{"compound": "Li2Ba3CuAs3", "space_group": "P-6m2", "method": "r2SCAN+rVV10", "calculated energy gap [eV]": 0.81}
{"compound": "Cs3GaF6", "space_group": "I4/m, No. 87", "method": "DFT-HSE06", "calculated energy gap [eV]": 8.17}
{"compound": "wurtzstannite Cu2HgGeS4", "method": "DFT-HSE06", "calculated energy gap [eV]": 1.19, "observed": "band gap = 1.6 eV (high-temperature orthorhombic)"}
{"compound": "LiAlSn2As4", "space_group": "I-4, No. 82", "method": "DFT-HSE06", "calculated energy gap [eV]": 1.35}
{"compound": "ThRuBe", "space_group": "P-6m2, No. 187", "method": "r2SCAN+rVV10", "calculated energy gap [eV]": 0.00}
{"compound": "KHgSb", "space_group": "P-6m2, No. 187", "method": "DFT-HSE06", "calculated energy gap [eV]": 0.00, "observed": "KHgSb (P63/mmc): band gap = 0.2 eV (roughly, an indirect gap, at 10 K, by angle-resolved photoemission, on a single crystal)"}
{"compound": "AgZnInSe3", "space_group": "Cm, No. 8", "method": "DFT-HSE06", "calculated energy gap [eV]": 0.95}
{"compound": "CsBaI3", "space_group": "P4/nmm, No. 129", "method": "DFT-HSE06", "calculated energy gap [eV]": 4.26}
{"compound": "BiSiF6", "space_group": "C2/m", "method": "r2SCAN+rVV10", "calculated energy gap [eV]": 3.03}
{"compound": "CuPt-ordered In0.5Ga0.5As", "space_group": "R3m, No. 160", "method": "DFT-HSE06", "calculated energy gap [eV]": 0.43, "observed": "In0.5Ga0.5As (alloy, F-43m): band gap = 0.72 eV (polycrystal, 300 K, direct, n = 5e16 to 2.5e18 cm-3, photoconductivity)"}
{"compound": "lithium carbodiimide", "space_group": "R-3m, No. 166", "method": "DFT-r2SCAN", "calculated energy gap [eV]": 4.43}
{"compound": "RbPN2", "space_group": "Cmce, No. 64", "method": "DFT-HSE06", "calculated energy gap [eV]": 4.60}
{"compound": "SrPb(CN2)2", "space_group": "Pmc21", "method": "DFT-HSE06", "calculated energy gap [eV]": 3.08}
{"compound": "LuCuSe2", "space_group": "P3m1, No. 156", "method": "DFT-r2SCAN", "calculated energy gap [eV]": 1.43}
{"compound": "SrCd2Sb2", "space_group": "P-3m1, No. 164", "method": "DFT-HSE06", "calculated energy gap [eV]": 0.64}
{"compound": "calcium chloride", "space_group": "P4_2/nmc, No. 137", "method": "DFT-HSE06", "calculated energy gap [eV]": 6.32, "observed": "CaCl2 (Pnnm): band gap = 10.5 eV (single crystal, XPS and quantum yield)"}
{"compound": "CuAuBe2", "space_group": "Fm-3m, No. 225", "method": "DFT-r2SCAN", "calculated energy gap [eV]": 0.00}
{"compound": "Cs2CaSiO4", "space_group": "Pca21", "method": "DFT-r2SCAN", "calculated energy gap [eV]": 4.61}
{"compound": "Na3Sc(BO3)2", "space_group": "P-1", "method": "DFT-HSE06", "calculated energy gap [eV]": 5.49}
{"compound": "AgS", "space_group": "Cmcm, No. 63", "method": "DFT-PBE", "calculated energy gap [eV]": 0.00}
{"compound": "NiSi4", "space_group": "P3m1", "system": "no spin", "method": "DFT-r2SCAN", "calculated energy gap [eV]": 0.00}
{"compound": "Ta3Te2", "space_group": "I4/mmm, No. 139", "method": "r2SCAN+rVV10", "calculated energy gap [eV]": 0.00}
{"compound": "K4Ba2Bi2O", "space_group": "I4/mmm, No. 139", "method": "r2SCAN+rVV10", "calculated energy gap [eV]": 1.13}
{"compound": "strontium lithium nitridoaluminate", "space_group": "P-1, No. 2", "method": "DFT-r2SCAN", "calculated energy gap [eV]": 3.45, "observed": "optical gap = 4.7 eV"}